CdHg3MgTe5 (R3m), at 1.5 GPa by DFT (r2SCAN) → a-axis length 4.585 Å, lattice parameter c 55.90 Å, density ρ 6.737 g/cm^3, mean nearest-neighbour distance 2.797 Å
titanium palladium nickel silicide (Ti2PdNiSi4) (Pm), -1.2% strain applied along the [010] axis by DFT (r2SCAN) → a-axis length 5.022 Å, cell parameter along the b axis 3.783 Å, lattice parameter c 5.738 Å, density ρ 5.689 g/cm^3, mean nearest-neighbour distance 2.460 Å, min. Si–1NN distance 2.388 Å
InSb3S2Te4 (Pm) by HSE06+D3 → a-axis length 7.196 Å, cell parameter along the b axis 4.119 Å, lattice parameter c 10.44 Å, density ρ 5.797 g/cm^3, mean nearest-neighbour distance 2.736 Å, conventional unit-cell parameter β 102.4 °
rubidium palladium hydride (Rb2PdH6) (Fm-3m) by hybrid DFT (HSE06) → a-axis length 8.580 Å, density ρ 2.980 g/cm^3, mean nearest-neighbour distance 1.947 Å, min. Pd–1NN distance 1.624 Å, maximum first-shell bond length around palladium 1.624 Å
rhombohedral Ge4Sb2Te7 by r²SCAN+rVV10 → a-axis length 4.234 Å, lattice parameter c 72.68 Å, density ρ 6.302 g/cm^3, mean nearest-neighbour distance 2.969 Å; vs experiment: a = 4.207, c = 72.79 Å (trigonal), density = 6.408 g/cm³ (trigonal, calculated from lattice parameters)
α-CF4 (C2/c) by HSE06+D3 → a-axis length 8.515 Å, cell parameter along the b axis 4.311 Å, lattice parameter c 8.393 Å, density ρ 2.178 g/cm^3, mean nearest-neighbour distance 1.326 Å, conventional unit-cell parameter β 119.4 °; vs experiment: a = 8.435, b = 4.32, c = 8.48 Å (diffraction, on the paper's own axes)
Co-Ga compound Co5Ga6 (Immm), +2% strain applied along the [100] axis by DFT (r2SCAN) → a-axis length 4.096 Å, cell parameter along the b axis 5.537 Å, lattice parameter c 12.00 Å, density ρ 8.698 g/cm^3, mean nearest-neighbour distance 2.428 Å, min. Ga–1NN distance 2.412 Å
Ca-Au-Zn compound CaAuZn3 (I4mm) by DFT (PBEsol) → a-axis length 4.050 Å, lattice parameter c 11.44 Å, density ρ 7.669 g/cm^3, mean nearest-neighbour distance 2.648 Å
C54 TiGe2, -3% strain applied along the [010] axis by DFT (r2SCAN) → a-axis length 5.046 Å, cell parameter along the b axis 8.364 Å, lattice parameter c 8.779 Å, density ρ 6.925 g/cm^3, mean nearest-neighbour distance 2.623 Å, min. Ge–1NN distance 2.623 Å; vs experiment: TiGe2 (Fddd): a = 8.611, b = 5.031, c = 8.789 Å (powder XRD, on the paper's own axes); unstrained TiGe2 (TiSi2 type, Fddd): density = 6.69 g/cm³ (X-ray)
Co-Ag compound CoAg (R-3m), non-spin-polarized by DFT (PBEsol) → a-axis length 2.659 Å, lattice parameter c 13.07 Å, density ρ 10.38 g/cm^3, mean nearest-neighbour distance 2.659 Å
platinum indium tin oxide (PtIn2SnO6) (R3) by DFT (r2SCAN) → a-axis length 5.506 Å, lattice parameter c 14.59 Å, density ρ 8.313 g/cm^3, mean nearest-neighbour distance 2.121 Å
ordered ScTe0.75Se0.25 (Cmmm), -2.4% strain applied along the [100] axis by DFT (r2SCAN) → a-axis length 8.011 Å, cell parameter along the b axis 11.62 Å, lattice parameter c 4.149 Å, density ρ 5.517 g/cm^3, mean nearest-neighbour distance 2.788 Å, min. Sc–1NN distance 2.675 Å
C12H4I4O2S4 (P-1), (100) biaxial strain, ε = -0.5% by r²SCAN+rVV10 → a-axis length 6.885 Å, cell parameter along the b axis 7.388 Å, lattice parameter c 9.695 Å, density ρ 3.168 g/cm^3, mean nearest-neighbour distance 1.426 Å, min. O–1NN distance 1.239 Å; vs experiment: C12H4I4O2S4 (P-1): a = 7.1, b = 7.729, c = 9.751 Å (single crystal, 300 K, synchrotron single-crystal X-ray diffraction, on the paper's own axes)
CuAu-ordered CuInS2 (P-4m2), -1% uniaxial strain along [110] by hybrid DFT (HSE06) → a-axis length 3.933 Å, lattice parameter c 5.535 Å, density ρ 4.704 g/cm^3, mean nearest-neighbour distance 2.372 Å, min. S–1NN distance 2.338 Å, maximum first-shell bond length around sulfur 2.475 Å; vs experiment: unstrained CuInS2 (roquesite, I-42d): density = 4.8 g/cm³; unstrained CuInS2 (P-4m2): a = 3.932, c = 5.498 Å (single crystal, single-crystal X-ray diffraction)
La2PBr2 (P-3m1) by r²SCAN+D3(BJ) → a-axis length 4.248 Å, lattice parameter c 10.05 Å, density ρ 4.954 g/cm^3, mean nearest-neighbour distance 3.000 Å
ordered Ga0.25Al0.75P0.5Sb0.5 (Cm), (001) biaxial strain, ε = +2% by hybrid DFT (HSE06) → a-axis length 13.96 Å, cell parameter along the b axis 4.187 Å, lattice parameter c 7.023 Å, density ρ 3.757 g/cm^3, mean nearest-neighbour distance 2.466 Å, min. Sb–1NN distance 2.594 Å
Fe-Pt-Al compound Fe3Pt12Al (P4/mmm), (001) biaxial strain, ε = +1.5% by DFT (PBEsol) → a-axis length 3.927 Å, lattice parameter c 15.10 Å, density ρ 18.08 g/cm^3, mean nearest-neighbour distance 2.716 Å, min. Fe–1NN distance 2.708 Å, maximum first-shell bond length around iron 2.777 Å
SnPt2SSe5 (P3m1), (0001) biaxial strain, ε = -1.2% by HSE06+D3 → a-axis length 3.663 Å, lattice parameter c 17.19 Å, density ρ 7.779 g/cm^3, mean nearest-neighbour distance 2.527 Å, min. Se–1NN distance 2.474 Å, maximum first-shell bond length around selenium 2.663 Å
HgSb2SeSCl2 (Cm), (100) biaxial strain, ε = -1% by hybrid DFT (HSE06) → a-axis length 15.40 Å, cell parameter along the b axis 3.883 Å, lattice parameter c 7.621 Å, density ρ 4.812 g/cm^3, mean nearest-neighbour distance 2.739 Å, min. Hg–1NN distance 3.506 Å
GaB3N2P2, 2D sheet, uniaxial strain of -2% in the sheet plane, transverse to the shortest primitive vector by hybrid DFT (HSE06) (remark: doubtful: the cell may not be fully relaxed) → a-axis length 3.061 Å, in-plane lateral strain 0.160 %
Ta2W3C2N3 (Amm2) by DFT (r2SCAN) → a-axis length 2.853 Å, cell parameter along the b axis 2.926 Å, lattice parameter c 25.34 Å, density ρ 15.38 g/cm^3, mean nearest-neighbour distance 2.199 Å, min. N–1NN distance 2.187 Å
titanium tin antimonide (Ti4SnSb) (P-6m2) by DFT (r2SCAN) → a-axis length 4.746 Å, lattice parameter c 5.583 Å, density ρ 6.585 g/cm^3, mean nearest-neighbour distance 2.754 Å
CoNi2V2O8 (Cmce) by PBE+U → a-axis length 6.040 Å, cell parameter along the b axis 11.55 Å, lattice parameter c 8.378 Å
Ca2SOCl2 (C2) by HSE06+D3 → a-axis length 7.093 Å, cell parameter along the b axis 4.370 Å, lattice parameter c 8.930 Å, density ρ 2.389 g/cm^3, mean nearest-neighbour distance 2.230 Å, conventional unit-cell parameter β 90.74 °
RuO2 (P42/mnm), +1% biaxial strain in the (110) plane by DFT (r2SCAN) → a-axis length 4.495 Å, lattice parameter c 3.144 Å, density ρ 6.958 g/cm^3, mean nearest-neighbour distance 1.944 Å, min. Ru–1NN distance 1.932 Å, maximum first-shell bond length around ruthenium 2.005 Å; vs experiment: unstrained RuO2 (rutile, P42/mnm): density = 6.97 g/cm³; unstrained RuO2 (tetragonal, P42/mnm): a = 4.51, c = 3.11 Å
yttrium carbide (Y4C3) (R-3m), at a pressure of 4 GPa by DFT (r2SCAN) → a-axis length 3.571 Å, lattice parameter c 35.55 Å, density ρ 4.971 g/cm^3, mean nearest-neighbour distance 2.419 Å, mean distance d_avg of the 6 nearest atoms from the C site 2.500 Å
titanium molybdenum germanide (Ti2MoGe6) (C222), (001) biaxial strain, ε = -1% by DFT (r2SCAN) → a-axis length 4.842 Å, cell parameter along the b axis 8.404 Å, lattice parameter c 6.730 Å, density ρ 7.609 g/cm^3, mean nearest-neighbour distance 2.634 Å, min. Mo–1NN distance 2.649 Å
SnPtS3Te (P3m1) by r²SCAN+rVV10 → a-axis length 3.688 Å, lattice parameter c 11.70 Å, density ρ 6.477 g/cm^3, mean nearest-neighbour distance 2.554 Å, min. Pt–1NN distance 2.423 Å, maximum first-shell bond length around platinum 2.426 Å
Ti4FeAu3 (P4/mmm), -0.75% biaxial strain in the (110) plane by DFT (r2SCAN) → a-axis length 2.911 Å, lattice parameter c 14.79 Å, density ρ 11.10 g/cm^3, mean nearest-neighbour distance 2.718 Å, min. Fe–1NN distance 2.522 Å, maximum first-shell bond length around iron 2.550 Å
tantalum rhenium selenide (Ta4ReSe10) (Cm) by r²SCAN+rVV10 → a-axis length 18.83 Å, cell parameter along the b axis 3.415 Å, lattice parameter c 10.20 Å, density ρ 8.675 g/cm^3, mean nearest-neighbour distance 2.558 Å, conventional unit-cell parameter β 97.23 °
niobium ruthenium platinum silicide (Nb2RuPt3Si4) (P-4m2), at a pressure of 15 GPa by DFT (r2SCAN) → a-axis length 3.738 Å, lattice parameter c 10.38 Å, density ρ 11.27 g/cm^3, mean nearest-neighbour distance 2.412 Å
ordered In0.5Ga0.5P0.75As0.25 (R3m) by DFT (r2SCAN) → a-axis length 4.054 Å, lattice parameter c 39.82 Å, density ρ 4.720 g/cm^3, mean nearest-neighbour distance 2.422 Å